DFT results

Q: What does r2SCAN+rVV10 give for Cs2Mn3Te4 in Ibam?
A: The cell volume per atom is 35 Å3/atom.
Experiment gives it a volume of 35.18 Å³/atom (108 K, diffraction).

Q: What does r2SCAN+rVV10 give for KTaH₂Cl₈ in P1̄?
A: The cell volume per atom is 25 Å3/atom.

Task: estimate the r²SCAN result for Y₂Rh₂Ga in C2/c.
Answer: cell volume per atom 20 Å3/atom

Q: What does r²SCAN give for LaNb₂O₆Cl in Pnma?
A: The cell volume per atom is 15 Å3/atom.